Simulation summary

According to DFT (PBE), InLi [Fd3̄m] has an atomic volume of 20 Å³/atom. Experimentally, it has a volume of 19.53 Å³/atom (diffraction). At the HSE06@PBE level, MgO₂ [Pa3̄] shows a calculated direct gap Eg,dir of 6.282 eV. As measured, MgO2 (Pa-3) has an optical gap of 4.41 eV (nanostructure, UV-Vis absorption). At the PET-MAD-S 1.6+D3(BJ) (machine-learned potential) level, a sheet of MoTe₂ (remark: without LO-TO splitting) shows a highest Γ-point phonon frequency of 290 1/cm. At the DFT (PBE) level, NbTaY₂O₈ [P2] (under uniaxial strain of +3% in the [010] direction, other dimensions fixed) shows a calculated direct gap Eg,dir of 3.858 eV. At the DFT (PBEsol) level, ZnCd₂MgSe₄ [Amm2] shows an orientationally averaged effective hole mass (harmonic average) of 0.233 m0, a Hill shear modulus of 17.48 GPa, a Young's modulus (Voigt–Reuss–Hill average) of 47.30 GPa, a Poisson's ratio (Voigt–Reuss–Hill average) of 0.353 and a longitudinal sound velocity vl (polycrystalline) of 3.922 km s⁻¹. According to PBE+U, TiSn3O8 [Immm] (-3% uniaxial strain along [100]) has a calculated direct gap Eg,dir of 1.912 eV. According to DFT-LDA, Al₄P₂AsSb [Cm] has an orientationally averaged effective hole mass (harmonic average) of 0.259 m0. According to PET-MAD-S 1.6+D3(BJ) (machine-learned potential), CdNa₂F₂Cl₂ [P4/mmm] has a min. optical phonon freq. at Γ (imag. as negative) of -122.2 1/cm. At the DFT (PBE) level, Pd₃La₄O₁₀ [I4/mmm] (remark: doubtful) shows a density of states N(E) averaged over approximately EF ± 0.4 eV of 0.155 states/eV per atom. At the DFT (PBE) level, SrSnHf2O6 [P4/mmm] (remark: doubtful: it includes the strain energy of another functional's geometry) shows an E_form of -2.9 eV atom⁻¹. At the DFT (PBE) level, CoV₅Sb₃ [P6₃/mcm] shows a net magnetic moment μ of 0.2 Bohr magnetons per atom. At the HSE06@PBE level, PbAu₂S₃ [Cc] shows a calculated direct gap Eg,dir of 0.864 eV. At the r2SCAN meta-GGA level, a sheet of Fe₂SbPSe₆ (in the Mn₂SbPSe₆ lattice) (remark: doubtful) shows an electron affinity (EA) of 4.1 eV. According to PET-OMat-S (machine-learned potential), HgNdMgK [F4̄3m] has a bulk modulus of 26 GPa. According to DFT (PBEsol), ScCsTl₂F₆ [I4/m] has a calculated band-gap energy of 4.0 eV. According to PET-OMat-S (machine-learned potential), Hg₄PbS₅ [Imm2] has a min. optical phonon freq. at Γ (imag. as negative) of 19.55 1/cm. At the PET-OMat-S+D3(BJ) (machine-learned potential) level, ZnMgO₂ [P4/mmm] ((001) plane strained biaxially by +3%, remaining dimensions unchanged) (remark: without LO-TO splitting) shows a highest Γ-point phonon frequency of 499 1/cm. At the DFT (PBEsol) level, TiW6 [Fmmm] (+2.4% biaxial strain in the (001) plane, other dimensions held) shows a mean distance to the closest neighbouring atom of 2.741 Å, a shortest W nearest-neighbour distance of 2.731 Å and a longest W–neighbour distance in the first coordination sphere of 2.801 Å. According to PBE+D3(BJ), GaAuSSe [Cm] has an average distance from the Au site to its 4 nearest neighbors of 2.450 Å. At the revTPSS level, GeSi₃ [P4̄m2] shows an atomic volume of 21 Å³/atom. At the PET-MAD-S 1.6+D3(BJ) (machine-learned potential) level, Hf₅S₂Se₈ [P3̄m1] (P3̄m1 site ordering, fraction of unlike pairs = 10%) shows an atomic volume of 25 Å³/atom. According to DFT (PBEsol), Al₂In₂N₃As [Cm] (under uniaxial strain of +2.4% in the [010] direction, other dimensions fixed) has a ΔE vs. the undeformed cell of 5.229 meV per atom and a uniaxial stress σ (positive in tension) of 4.703 GPa. According to DFT (PBE), InLiO₂ [P4/mmm] (remark: doubtful) has a density of states N(E) averaged over approximately EF ± 0.2 eV of 0.066 states/eV per atom. According to DFT (PBE), MoWO₆ [P4/n] (+1% isotropic strain within the (001) plane) has a cell length a of 5.331 Å, a c of 8.126 Å, a D_calc of 5.404 g/cm^3, a mean distance to the closest neighbouring atom of 1.823 Å, a shortest W nearest-neighbour distance of 1.750 Å and a longest W–neighbour distance in the first coordination sphere of 1.918 Å. According to DFT (PBEsol), Al₂AsSb [R3m] (-3% strain applied along the [0001] axis) has a ΔE vs. the undeformed cell of 7.836 meV per atom and a uniaxial stress σ (positive in tension) of -3.148 GPa. According to r2SCAN meta-GGA, a sheet of ZrNCl (biaxial strain ε∥ = +2.4%) has a calculated direct gap Eg,dir of 2.043 eV. At the DFT (PBEsol) level, Sn₂In₂Cu [C2/c] (+0.5% isotropic strain within the (100) plane) (remark: doubtful) shows a ΔE vs. the undeformed cell of 0.404 meV per atom. According to DFT (PBEsol), anti-CdCl2-type Cs₂O (at a pressure of 2 GPa) has a calculated band-gap energy of 1.6 eV. As measured, Cs2O (R-3m) at ambient pressure has a band gap of 2.0 eV. At the DFT (PBEsol) level, Sn₆Mn₆Mg [P6/mmm] (-1.5% isotropic strain within the (0001) plane) shows an atomic volume of 16 Å³/atom. At the r2SCAN meta-GGA level, NiAs-type MoN (+0.75% isotropic strain within the (112̄0) plane) shows a cell length a of 2.866 Å, a c of 5.718 Å, a D_calc of 9.041 g/cm^3, a mean distance to the closest neighbouring atom of 2.182 Å, a shortest N nearest-neighbour distance of 2.182 Å and a longest N–neighbour distance in the first coordination sphere of 2.184 Å. Measurements on unstrained MoN (phase not stated) find a density of 9180 kg/m³. At the DFT (PBEsol) level, AlIn₂Cu₃O₆ [C2/m] (+4.5% isotropic strain within the (010) plane) shows an atomic volume of 13 Å³/atom. At the TASK level, GaInP₂ [P3m1] (+1.5% shear deformation between [112̄0] and [11̄00]) shows a calculated direct gap Eg,dir of 1.647 eV. In experiments on unstrained Ga0.5In0.5P (alloy, F-43m), the band gap is 1.9 eV (298 K, direct, disordered, lattice-matched to GaAs, spectroscopic ellipsometry).